Calculated properties

## Fe$_{13}$Ge$_3$ in Pm$\bar{3}$m
PET-OMat-S (machine-learned potential) results
volume: 12 Å³/atom

## Mg$_2$Cu in Fddd
PBEsol results
volume: 18 Å³/atom
experiment: volume 18.22 Å³/atom (diffraction)

## Cr$_2$CoC in Pnma
PBEsol results
volume: 9 Å³/atom

## Zr$_2$Ni$_2$GeSb in I$\bar{4}$2d
PBEsol results
volume: 18 Å³/atom

## ScAsS in P4/nmm
PBEsol results
volume: 18 Å³/atom

## BaScAuTe$_3$ in P2$_1$/m
HSE06 results
volume: 31 Å³/atom

## CuCo3Al2 in P4/mmm
r2SCAN results
remark: doubtful
volume: 11 Å³/atom

## Cd$_3$HgSeTe$_3$ in Cm
HSE06 results
volume: 34 Å³/atom

## Sc$_4$Ag$_2$LiMg in Amm2
PBEsol results
volume: 20 Å³/atom

## Pd$_3$Ni$_3$Ag$_2$AuIn$_6$ in R3
PET-OMat-S (machine-learned potential) results
volume: 19 Å³/atom

## VAgAl2 in P4/mmm
PET-OMat-S (machine-learned potential) results
volume: 15 Å³/atom

## BaGa2O4 in Fd-3m
MACE-MPA-0 (machine-learned potential) results
volume: 14 Å³/atom